Calculated properties

hexagonal CsLaO2 [P63/mmc]
functional: PBEsol
softest optical mode frequency at q = 0 (negative if unstable): 32.95 cm-1
direction-averaged optical dielectric constant: 4.237
polarization-averaged long-wavelength refractive index: 2.058
double refraction (ne − no): -0.080

hexagonal ZnZr5 [P-62m], +2.25% shear, axes [1-100] and [11-20]
functional: HSE06
remark: without LO-TO splitting
ω_max(Γ): 206 cm-1

tetragonal CuH2K [I-42d]
functional: MS1
E_f: -0.10 eV per atom

hexagonal yttrium dialuminide [P6/mmm]
functional: r2SCAN
E_f: -0.56 eV per atom
expt.: YAl2 (Fd-3m): formation enthalpy = -0.554 eV per atom (give or take 0.026, at 298 K, by high-temperature Calvet calorimetry)

KAgZn3O4 [Cm], +2.4% biaxial strain in the (010) plane
functional: r2SCAN
strain energy Es: 7.366 meV per atom
half-trace of the in-plane stress tensor (compression negative): 3.558 GPa

PdNi2Ga [P4/mmm]
functional: MACE-MPA-0 (machine-learned potential)
cell volume per atom: 12.7 A^3/atom

HfTiSnPtSe8 [P2/m]
functional: optB86b-vdW
remark: doubtful: it includes the strain energy of another functional's geometry
ΔH_mix relative to Hf2SnPtSe8 (P2/m) and Ti2SnPtSe8 (P2/m): -1.059 meV per atom

monoclinic Al3V2 [C2/m], uniaxial strain ∥ [001]: -1%
functional: PET-OMAD-S (machine-learned potential)
softest optical mode frequency at q = 0 (negative if unstable): 208.4 cm-1

orthorhombic Au2Nb5Ta3 [Amm2], P = 2 GPa
functional: r2SCAN+D3(BJ)-ATM+SOC
computed bandgap: 0.00 eV

tetragonal stannic oxide [I-4]
functional: PBEsol
density: 3.496 g/cm³
average distance from each atom to its closest neighbor: 1.948 Å
a-axis lattice constant: 10.01 Å
length of lattice vector c: 5.712 Å
average distance from the Sn site to its 4 nearest neighbors: 1.950 Å
expt.: SnO2 (tetragonal, P42/mnm): density = 7 g/cm³

monoclinic In2N4ScY [C2/m], under biaxial strain of +2.4% in the (001) plane
functional: PBEsol
remark: without LO-TO splitting
ω_max(Γ): 584 cm-1

TeSe2 [R-3m], +1% uniaxial strain along [1-100]
functional: r2SCAN+D3(BJ)
cell volume per atom: 28.0 A^3/atom

monoclinic N4RuSr4 [C2/c]
functional: HSE06
remark: doubtful
computed bandgap: 0.40 eV

tetragonal CuGeTi [P4/nmm], constrained to the ZrCuGe lattice
functional: OFR2
computed bandgap: 0.00 eV

YNi2GeP [I4mm]
functional: PET-OMat-S (machine-learned potential)
G_Hill: 60.91 GPa
aggregate Young's modulus Y (VRH): 157.6 GPa
elastic stiffness constant C11: 209.4 GPa
elastic stiffness constant C12: 59.65 GPa
elastic stiffness constant C13: 103.2 GPa
elastic stiffness constant C33: 200.4 GPa

hexagonal Au5Si [P-62m]
functional: r2SCAN-L
DOS within ~0.2 eV of EF: 0.320 states/eV per atom